Computed values

## GaB2As3 (P3m1)
PBEsol+D3(BJ) results
volume per atom: 16.1 Å³ per atom

## trigonal MgSiN2 (P3m1)
GGA-PBEsol results
calculated band-gap energy: 1.48 eV
experiment: MgSiN2 (wurtzite-type superstructure, orthorhombic, Pna21): band gap 5.6 eV (powder, X-ray absorption and emission spectroscopy)

## orthorhombic intermetallic Ni3Cu3Sn2 (Pmm2), pressurized to 2 GPa
GGA-PBE results
longest Sn–neighbour distance in the first coordination sphere: 2.741 angstrom
volume change: -1.403 %

## trigonal Mg3SSe2 (P3m1)
GGA-PBE results
remark: without LO-TO splitting
ω_max(Γ): 350 cm-1

## rhombohedral Na2PtO6 (sodium platinum oxide) (R-3), pressurized to 1.5 GPa
GGA-PBEsol results
calculated band-gap energy: 0.95 eV

## rhombohedral ZnSiN2 (R3m)
GGA-PBEsol results
remark: without LO-TO splitting
ω_max(Γ): 1003 cm-1

## tetragonal Ni8CN (P4/mmm)
GGA-PBE results
DOS within ~0.2 eV of E_F: 1.464 states/eV per atom
spin polarization around the Fermi energy: -29.56 %
largest atomic spin magnetic moment: 0.618 μB

## rhombohedral GaInO3 (gallium indium oxide) (R3c), biaxially strained by +3% in the (0001) plane
HSE06@PBE results
calculated min. direct gap: 2.615 eV
experiment: unstrained GaInO3 (β-Ga2O3 type, C2/m): band gap 3.3 eV (approximate)

## Pb3Ge5 (Cm)
GGA-PBEsol results
crystallographic density D_x: 7.476 g/cc
mean nearest-neighbor separation: 2.635 angstrom
a-axis length: 14.47 angstrom
b-axis lattice constant: 3.809 angstrom
c-axis length: 9.078 angstrom
interaxial angle β in the conventional cell: 119.0 deg

## Al2O3 (R3m), -2% biaxial strain in the (0001) plane
PBE0@PBE results
calculated band-gap energy: 6.80 eV
experiment: unstrained Al2O3 (phase not stated): band gap 8.7 eV

## zinc-blende Si0.5Sn0.5, uniaxial strain ∥ [111]: +1%
GW (G₀W₀@PBE) results
calculated band-gap energy: 0.75 eV

## monoclinic Sn3TiS4Se4 (C2/m), uniaxial strain ∥ [001]: -1.2%
r²SCAN results
volume per atom: 24.5 Å³ per atom

## HfSSe (P3m1), +0.5% biaxial strain in the (0001) plane
MACE-MPA-0+D3(BJ) (machine-learned potential) results
volume per atom: 22.9 Å³ per atom

## rhombohedral ordered ScI1.5Br1.5 (R3)
PBE+D3(BJ) results
remark: without LO-TO splitting
ω_max(Γ): 270 cm-1

## orthorhombic ordered W0.5Mo0.5 (Amm2), uniaxial strain ∥ [010]: -0.75%
PET-OMat-S (machine-learned potential) results
volume per atom: 15.9 Å³ per atom

## tetragonal Sr2FeNbO6 (strontium iron niobium oxide) (P4/mmm), in the Ba2FeNbO6 lattice
HSE03 results
magnetic moment: 0.50 μB/atom

## cubic Ba2ZrTiO6 (barium zirconium titanium oxide) (Fm-3m), biaxially strained by +0.5% in the (001) plane
B3LYP results
calculated band-gap energy: 4.19 eV
experiment: unstrained Ba2ZrTiO6 (alloy, Pm-3m): band gap 3.3 eV (diffuse reflectance)

## C, sheet, +1.2% uniaxial strain in its plane, at right angles to a shortest lattice vector
LCBOP (force field) results
lowest optical phonon frequency at Γ (imaginary shown as negative): 823.7 cm-1

## tetragonal Mn3Se2 (manganese selenide) (P4mm), sheared by +6.75% between the [100] and [001] axes
GGA-PBEsol results
DOS within ~0.2 eV of E_F: 0.777 states/eV per atom
spin polarization around the Fermi energy: -27.61 %
largest atomic spin magnetic moment: 2.513 μB
ΔE vs. the undeformed cell: 8.851 meV/atom
shear stress: 2.737 GPa

## CaAl2Si2-type Mg2BaAs2
RPBE results
calculated min. direct gap: 1.314 eV

## tetragonal ordered Cd0.2Hg0.8Te (I-4m2), biaxially strained by +1.5% in the (100) plane
GGA-PBEsol results
calculated band-gap energy: 0.00 eV
experiment: unstrained Cd0.2Hg0.8Te (alloy, F-43m): band gap 0.16 eV (298 K, optical absorption)

## orthorhombic SrCaTi2O6 (strontium calcium titanium oxide) (Cmmm), +2% biaxial (001) strain at constant perpendicular cell length
rigid-ion Morse (force field) results
ΔE vs. the undeformed cell: 10.28 meV/atom
mean in-plane stress σ_∥ (positive = tensile): 6.710 GPa

## diamond-cubic Ge (Fd-3m)
LDA results
DOS within ~0.2 eV of E_F: 0.014 states/eV per atom

## orthorhombic ordered MoS1.5Se0.5 (Pmm2)
PBE+D3(BJ) results
volume per atom: 17.9 Å³ per atom

## TaSi4C5 (R3m)
PET-OMAD-S (machine-learned potential) results
volume per atom: 11.1 Å³ per atom

## rhombohedral ordered Sn0.2Si0.8C (R3m)
PET-MAD-S 1.6 (machine-learned potential) results
C44: 121.8 GPa

## hexagonal MoSeTe (P-6m2), biaxially strained by -3% in the (0001) plane
r²SCAN+D3(BJ) results
volume per atom: 21.8 Å³ per atom

## MgAg6P4 (P-6m2)
GGA-PBEsol results
volume per atom: 16.8 Å³ per atom

## tetragonal La2TiAlS6 (lanthanum titanium aluminum sulfide) (P4/mmm)
MACE-MPA-0 (machine-learned potential) results
volume per atom: 20.8 Å³ per atom

## rhombohedral NbZrCN (R3m), biaxially strained by +2% in the (0001) plane
PET-OMat-S (machine-learned potential) results
ΔE vs. the undeformed cell: 14.05 meV/atom
mean in-plane stress σ_∥ (positive = tensile): 9.093 GPa

## monoclinic PtPd2Li2SN8 (C2/m), sheared by +1.5% between the [010] and [001] axes
PET-OMat-S (machine-learned potential) results
ΔE vs. the undeformed cell: 0.301 meV/atom
shear stress: 0.521 GPa

## trigonal In8TeSSe6 (P3m1)
rVV10 results
formation energy from the elements: -0.46 eV per atom